Calculated properties

Compound, Space group, Case, Method, Remark, Result, experimental value
Zr₂Te₅ (zirconium telluride), No. 11, -, r²SCAN+rVV10, -, ρ 6.30 g cm⁻³; decomposition energy (negative if stable) 9 meV/atom; E_coh per atom 4.42 eV atom⁻¹; density of states at the Fermi energy 0.04 per eV per atom, -
LaRhH₃ (lanthanum rhodium hydride), No. 221, -, r2SCAN, -, net spin moment 0.00 Bohr magnetons per atom, -
SiTeSe, No. 15, -, r²SCAN+rVV10, -, theoretical band-gap energy 1.75 eV, -
Co2VSi, Fm-3m, -, r2SCAN, -, volume per atom 11.2 Å³/atom, -
SrMgFe2, I4/mmm, -, r2SCAN, the magnetic order is undecided, net spin moment 1.32 Bohr magnetons per atom, -
NiHf₂O₆ (nickel hafnium oxide), No. 14, -, r²SCAN+U, -, ρ 8.97 g cm⁻³; decomposition energy (negative if stable) 145 meV/atom; density of states at the Fermi energy 0.34 per eV per atom, -
Ni₃CuGeSi₃, No. 6, -, r²SCAN+rVV10, -, volume per atom 12.5 Å³/atom, -
Ca4C3, P2/m, -, r2SCAN, -, E_form -0.12 eV atom⁻¹, -
Ag₄CdFe₂SnO₈, No. 13, -, r2SCAN, -, modulus of elasticity in shear 31 GPa; Young's modulus 86 GPa, -
Zn4HfN4, R-3m, -, r2SCAN, -, volume per atom 12.4 Å³/atom, -
Ba2V2Se5, P-1, -, r2SCAN, -, E_form -1.50 eV atom⁻¹, -
Zn₂Sn₂As₃P, No. 42, -, r²SCAN+rVV10, -, E_form -0.25 eV atom⁻¹, -
LiAgSn2F10·2H2O, P1, -, r2SCAN, -, bulk modulus B 28 GPa, -
α-PbO2-type GeO₂ (021), No. 60, -, r2SCAN, -, surface energy σ 1.29 J/m², -
NaTcO(AsO4), Pna21, -, r2SCAN, -, site magnetic moment (max.) 1.50 Bohr magnetons; saturation magnetization 0.00 T; E(lowest non-FM order) − E(FM) -126 meV per magnetic atom, -
V5Si3, I4/mcm, -, r2SCAN, -, E_form -0.59 eV atom⁻¹, formation enthalpy = -400 kJ/mol (298 K)
Li₂CaCrC₂H₂, No. 63, -, r2SCAN, -, ρ 2.36 g cm⁻³; E_coh per atom 3.67 eV atom⁻¹; density of states at the Fermi energy 0.255 per eV per atom, -
Nd₂Cu₂O₅ (neodymium copper oxide), No. 84, -, r²SCAN+U, 4f moments left out, net spin moment 0.00 Bohr magnetons per atom, -
NaFeAlH₆ (sodium iron aluminum hydride), No. 216, -, r2SCAN, -, modulus of elasticity in shear 64 GPa; Young's modulus 150 GPa, -
TiO(NO₂)(NO₃), No. 2, -, r²SCAN+U+rVV10, -, volume per atom 13.0 Å³/atom, -
WC-type MoC (10-10), -, -, r2SCAN, -, surface energy σ 3.10 J/m², -
intermetallic Sr₂CdPb, No. 225, -, r2SCAN, -, ρ 6.12 g cm⁻³; decomposition energy (negative if stable) 2 meV/atom; E_coh per atom 2.46 eV atom⁻¹; density of states at the Fermi energy 0.09 per eV per atom, -
LiMn4O8, Cm, -, r²SCAN+U, -, volume per atom 10.5 Å³/atom, "LiMn4O8 (P213): volume = 10.42 Å³/atom (293 K, diffraction)"
Ni₂ZrO₅ (nickel zirconium oxide), No. 14, -, r²SCAN+U, -, volume per atom 10.1 Å³/atom, -
Hg₂MnF₆ (mercury manganese fluoride), No. 14, -, r²SCAN+U+rVV10, -, E_form -2.06 eV atom⁻¹, -
RhOF, Pmn21, -, r²SCAN+U, -, net spin moment 0.00 Bohr magnetons per atom, -
Cd3Cr9S16, P-4m2, -, r2SCAN, -, volume per atom 19.1 Å³/atom, -
intermetallic Fe₃Ni₂, No. 12, -, PBEsol, -, E_form 0.04 eV atom⁻¹, -
NaCdInSb₂ (sodium cadmium indium antimonide), No. 10, (001) slab, r²SCAN+rVV10, -, surface energy σ 0.38 J/m², -
RbAgFeF₆ (rubidium silver iron fluoride), No. 119, "couplings: orders-hse06, transition: Néel, kelvin: 300", UppASD on a fit to orders in HSE06, -, frequency at the top of the magnon spectrum at 300 K 65.2 THz; magnon linewidth at the top of the spin-wave spectrum (300 K) 6.4 THz; Néel temperature used in the spin-dynamics simulation 598 K, -
Li₂CoN (lithium cobalt nitride), No. 164, -, r2SCAN, -, net spin moment 0.00 Bohr magnetons per atom, -
NaInS₂ (sodium indium sulfide), No. 122, -, r²SCAN+rVV10, -, E_form -1.05 eV atom⁻¹, -